DFT results

Ti4C (space group I41/amd); LAK (remark: doubtful: it includes the strain energy of another functional's geometry); energy of formation -0.26 eV/atom
BAl2PAs2 (space group Immm); HSE06 hybrid DFT; density of states within about 0.2 eV of the Fermi level 0.293 states/eV per atom
SrYAl4 (space group I-4m2); optB88-vdW; volume 24.9 Å³/atom
Al2CO (space group I-42d); r2SCAN+rVV10; hole mass (harmonic mean over directions) 1.301 m_e
YScAlN3 (space group P3m1), +2% uniaxial strain along [0001], other dimensions held; PET-OMat-S (machine-learned potential); energy relative to the unstrained cell 5.678 meV/atom; uniaxial stress, positive in tension 7.792 GPa
CsNaZn2P2 (space group P4mm); PET-OMat-S (machine-learned potential) (remark: without LO-TO splitting); top optical phonon 285 cm-1
Cs4Au2SbP (space group Amm2); r2SCAN meta-GGA; volume 38.9 Å³/atom
InGaSTe (space group Pmn21); PET-MAD-S 1.6 (machine-learned potential) (remark: doubtful: it relaxed to a cell whose proportions differ from the given one's by over 8%); elastic Debye temperature 172.8 K
BeZnSe2 (space group P3m1), -4.5% uniaxial strain along [0001], other dimensions held; HSE06 hybrid DFT; theoretical band gap 3.65 eV
CaInAl (space group P-62m); PET-OMat-S (machine-learned potential); bulk modulus 42 GPa
B2 IrAl, +2.25% biaxial strain in the (110) plane; DFT (PBEsol); volume 13.7 Å³/atom
C2H3CuClN (space group P21/m), on the lattice of C2H3AuClN; r2SCAN+D3(BJ) (remark: without LO-TO splitting); top optical phonon 3115 cm-1
Sn3Si2Ge4C3 (space group Cm); SG4; density of states within about 0.4 eV of the Fermi level 0.087 states/eV per atom; energy of mixing from SnGe2C and SnSi2C in the R3m structure -35.06 meV/atom
CaF2-type NiSi2, -1.5% biaxial strain in the (110) plane; HISS (remark: without LO-TO splitting); top optical phonon 373 cm-1
MgBiS2I (space group C2/m); r2SCAN meta-GGA; volume 26.1 Å³/atom
Hg6Se4TeS (space group Cm); r2SCAN meta-GGA; energy of formation -0.23 eV/atom
YAgS2 (space group P3m1); PET-OMAD-S (machine-learned potential); elastic constant C44 13.40 GPa; Poisson's ratio (Hill average) 0.360; longitudinal speed of sound in a polycrystal 4.487 km/s; transverse speed of sound in a polycrystal 2.096 km/s; elastic Debye temperature 249.7 K
Zr4IrGa (space group I422); HSE06 hybrid DFT; lowest optical phonon at the zone centre (negative if imaginary) 15.64 cm⁻¹
Ta2SiP (space group P4mm); DFT (PBEsol); elastic Debye temperature 393.2 K
hexagonal Fe3Sn, -2.4% biaxial strain in the (0001) plane; HSE06 hybrid DFT; net moment 2.13 μB/atom; vs measured: unstrained Fe3Sn (P63/mmc): saturation moment per atom 1.7 μB (single crystal, 2 K, SQUID magnetometry)
Ba2MnZn2Sb2O2 (space group I4/mmm); r2SCAN+SOC; net moment 0.55 μB/atom
Sc2ZrN3 (space group Immm), -0.5% uniaxial strain along [010]; r2SCAN meta-GGA; longest distance from N to its first shell of neighbours 2.276 Å; mean transverse strain 0.098 %
Hg2ZnCd3Se6 (space group P1); r2SCAN+SOC (remark: doubtful: it includes the strain energy of another functional's geometry); energy of mixing from HgZn2Se3 and HgCd2Se3 in the Cc structure 4.050 meV/atom
Mg2Cd2HgTe5 (space group R3m), -1.2% biaxial strain in the (0001) plane; PET-OMat-S (machine-learned potential); energy relative to the unstrained cell 2.119 meV/atom; mean in-plane stress, positive in tension -0.778 GPa